How well do first-principles methods describe LiIrGa2 (Fm-3m)?

Electron-phonon coupling. Calculations give 0.813 with DFT-PBEsol, 0.8 with linear response in PBEsol and 0.893 with DFT-r2SCAN. Experiment gives 0.57 (polycrystal, by McMillan's formula, inverted McMillan formula from Tc and the Debye temperature).

Volume. Calculations give 15.08 Å³/atom with BLYP, 14.21 Å³/atom with SevenNet-0 (machine-learned potential), 13.61 Å³/atom with DFT-PBEsol, 13.76 Å³/atom with PET-MAD-S 1.6 (machine-learned potential), 13.69 Å³/atom with DFT-r2SCAN, 13.49 Å³/atom with revTPSS, 13.29 Å³/atom with DFT (LDA), 13.97 Å³/atom with MACE-MPA-0 (machine-learned potential), 13.62 Å³/atom with MS2, 14.21 Å³/atom with PET-OMat-S (machine-learned potential), 14.2 Å³/atom with DFT-PBE, 13.54 Å³/atom with AM05, 13.59 Å³/atom with SG4 and 14.22 Å³/atom with PW91. Measurements give 13.53 Å³/atom (diffraction).

Lattice constant a. Calculations give 6.102 Å with DFT-PBE, 6.016 Å with DFT-PBEsol and 6.03 Å with DFT-r2SCAN. In the lab it is 6.004 Å (diffraction) and 6.032 Å (295 K, powder X-ray diffraction).